Calculated properties

| Crystal | Space group | System | Functional | Remark | Result | measured |
|---|---|---|---|---|---|---|
| C₂₀H₈S₂ | P2₁/c | - | HSE06+D3 | - | mean atomic volume 10.9 Å3/atom | volume = 10.75 Å³/atom (173 K, diffraction) |
| AlFe₃Ge₂ | P6/mmm | magnetic ordering: ferromagnetic | DFT (PBEsol) | - | calculated energy gap 0.00 eV | - |
| TiZrHf₄S₂Se₁₀ | P1 | +3% (001) biaxial strain | HSE06+D3(BJ) | - | calculated energy gap 1.03 eV | - |
| ZnTi₂N MAX phase | - | - | DFT-LDA | - | DOS within ~0.2 eV of EF 0.567 states/eV per atom | - |
| InAuGeS₄ | I-4 | - | MACE-MPA-0+D3(BJ) (machine-learned potential) | without LO-TO splitting | ω_max(Γ) 360 cm^-1 | - |
| InLa₅Se₄ | I4/m | - | PET-OMat-S (machine-learned potential) | - | Hill-averaged shear modulus GH 26.69 GPa; E_VRH 69.11 GPa; elastic stiffness coefficient c11 121.2 GPa; elastic stiffness coefficient c12 32.28 GPa; elastic stiffness coefficient c13 15.44 GPa; elastic stiffness coefficient c33 135.6 GPa | - |
| MnFe3In4 | P4/mmm | - | r2SCAN+rVV10 | doubtful: it relaxed to a cell whose proportions differ from the given one's by over 8% | bulk elastic modulus 94 GPa | - |
| In2Al2As3Sb | Fmm2 | - | DFT (r2SCAN) | - | ρ_calc 4.835 g cm⁻³; average distance from each atom to its closest neighbor 2.542 Å; unit-cell parameter a 8.461 Å; length of lattice vector b 8.514 Å; unit-cell parameter c 12.02 Å; average Al-site bond length (4 nearest neighbors) 2.532 Å | - |
| ScGe₃O₆H₃ | R3m | - | TPSS | doubtful: it includes the strain energy of another functional's geometry | ΔHf -1.37 eV atom⁻¹ | - |
| NaNbS3 | Amm2 | - | DFT (PBEsol) | - | ΔHf -0.88 eV atom⁻¹ | - |
| YMg₄Na₃ | P4/mmm | - | DFT (PBEsol) | - | calculated energy gap 0.00 eV | - |
| C₆H₆O₇ | P2₁2₁2₁ | at a pressure of 1.5 GPa | GW (G₀W₀@r2SCAN) | - | calculated Eg (direct) 7.906 eV | - |